First-principles data

Ga4Sb3As [P-43m, #215]
functional: revPBE+D3(BJ)
remark: doubtful
density of states within about 0.2 eV of the Fermi level: 0.017 states/eV per atom

Sr2InVS6 [Pmm2, #25]
functional: PET-OMAD-S (machine-learned potential)
formation energy: -1.18 eV per atom

VOCl [Pmmn], +0.75% biaxial strain in the (001) plane
functional: r2SCAN+rVV10
magnetic moment: 0.67 μB per atom

LuScTaNbO8 [P2, #3], +4.5% isotropic strain within the (010) plane
functional: hybrid DFT (HSE06)
computed smallest direct gap: 4.801 eV

RuCo5 [P2/m, #10], -0.5% strain applied along the [010] axis
functional: DFT (PBE)
lattice constant a: 4.405 Å
lattice constant b: 2.516 Å
lattice constant c: 6.197 Å
density: 9.566 g/cm³
mean distance to the nearest neighbour: 2.484 Å
shortest distance from Co to its first shell of neighbours: 2.463 Å

high quartz (silicon dioxide), (11-20) biaxial strain, ε_∥ = +2%, ε_⊥ = 0
functional: DFT (PBE)
electron effective mass: 0.50 electron masses
experiment: SiO2 (amorphous): electron mass = 0.5 m_e (film, tunnelling effective mass, thermally grown thin oxide, Fowler-Nordheim tunnelling)

NaCuVN2 [P-4m2, #115]
functional: DFT (LDA)
remark: doubtful: it includes the strain energy of another functional's geometry
formation energy: -0.52 eV per atom

GeSn3Si2N8 [C2, #5], -1.5% isotropic strain within the (001) plane
functional: DFT (PBEsol)
volume: 12.0 Å³ per atom

NaAg4As2 [R-3m, #166]
functional: r2SCAN+rVV10
density of states within about 0.2 eV of the Fermi level: 0.289 states/eV per atom

Mg2Sn3O5 [R3m]
functional: DFT (PBEsol)
density of states within about 0.2 eV of the Fermi level: 0.111 states/eV per atom

InCuO [C2/c, #15]
functional: DFT (PBEsol)
formation energy: -0.46 eV per atom

MgSnS3 [P1], on the lattice of MgTiS3
functional: AM05
computed band gap: 0.43 eV

Ta5NbN6 [Cm, #8], +3% strain applied along the [100] axis
functional: DFT (r2SCAN)
computed band gap: 0.00 eV

AuIn3 [C2/m, #12], -2.25% isotropic strain within the (001) plane
functional: PET-MAD-S 1.6 (machine-learned potential)
remark: doubtful: it relaxed to a cell whose proportions differ from the given one's by over 8%
energy relative to the unstrained cell: 2.066 meV/atom
mean in-plane stress, positive in tension: -0.626 GPa

VSnSe4 [P-3m1, #164], +1.5% strain applied along the [11-20] axis
functional: LDA (VWN)
density of states within about 0.2 eV of the Fermi level: 0.471 states/eV per atom
spin polarisation near the Fermi level: 65.08 %
largest spin moment on one atom: 1.196 μB

Na2LaNdO4 [I-4m2, #119], +3% strain applied along the [110] axis
functional: MACE-MPA-0 (machine-learned potential)
energy relative to the unstrained cell: 6.176 meV/atom
uniaxial stress, positive in tension: 4.087 GPa

MgSnN2 (magnesium tin nitride) [R3m, #160], same cell size and shape as MgGeN2
functional: hybrid DFT (HSE06)
computed band gap: 1.33 eV
experiment: unstrained MgSnN2 (alloy, Fm-3m): band gap = 2.3 eV

SnGeBi4Te8, sheet, +2% uniaxial strain in its plane, at right angles to a shortest lattice vector, other dimensions held
functional: PET-OMAD-S (machine-learned potential)
energy relative to the unstrained cell: 1.555 meV/atom
uniaxial stress, positive in tension: 1.054 N/m

Hg4SeSTe2 [P4/mmm]
functional: DFT (LDA)
computed band gap: 0.00 eV

InVP2Cl2 [Pm, #6]
functional: DFT (LDA)
remark: doubtful: it includes the strain energy of another functional's geometry
formation energy: -0.55 eV per atom

MgZnO2 [R3m], at 8 GPa
functional: rigid-ion Morse (force field)
volume: 11.3 Å³ per atom

W2Mo5N7 [P-6m2, #187], +1% isotropic strain within the (0001) plane
functional: DFT (PBEsol)
density of states within about 0.4 eV of the Fermi level: 0.551 states/eV per atom
energy relative to the unstrained cell: 4.292 meV/atom
mean in-plane stress, positive in tension: 6.935 GPa

CoBi2GeO6 [R3, #146], -1.5% isotropic strain within the (0001) plane
functional: LDA+U
density of states within about 0.2 eV of the Fermi level: 0.616 states/eV per atom
spin polarisation near the Fermi level: -100 %
largest spin moment on one atom: 2.576 μB

Al4PAs2Sb [Amm2, #38]
functional: vdW-DF2
volume: 26.2 Å³ per atom